Simulation summary

As measured, MnB2 (P6/mmm) has a volume of 7.93 Å³/atom (diffraction). According to r2SCAN meta-GGA, hexagonal MnB2 (P6/mmm, hexagonal) (remark: not the ground state; doubtful) has a volume of 8.0 Å³/atom. Measurements on unstrained H2CdO2 (Cm) find a volume of 9.85 Å³/atom (diffraction). According to PET-OMAD-S (machine-learned potential), H2CdO2 (Cm) (+2% uniaxial strain along [100]) has a volume of 9.8 Å³/atom.